crystal  space group  case  experiment  theory  remark  calculated E_g (direct) [eV]
TaCl4  C2/m  -  -  PBE0  -  3.04
Zn4Si2O7(OH)2·H2O  Imm2  -  -  vdW-DF2  -  3.09
Li2Mo2O5(SeO3)2  Pmn21  on the r2SCAN structure  -  HSE06 with spin-orbit coupling  -  3.74
ZrCuRbS3  Cmcm  single point on the r2SCAN geometry  band gap = 1.44 eV (diffuse reflectance)  B3LYP  -  1.89
PbBiO2Cl  Cmcm  -  optical gap = 2.45 eV (at an unstated temperature, by diffuse reflectance, on a powder)  RPBE  -  2.37
Pb3Bi2S6  Cmcm  -  -  r2SCAN0  it relaxed far from the starting structure  2.00
linnaeite (Co3S4)  -  -  -  LAK  -  1.20
orthorhombic ScLaO3  -  single point on the r2SCAN geometry  band gap = 6.0 eV (onset of optical conductivity)  G₀W₀@r2SCAN  -  6.98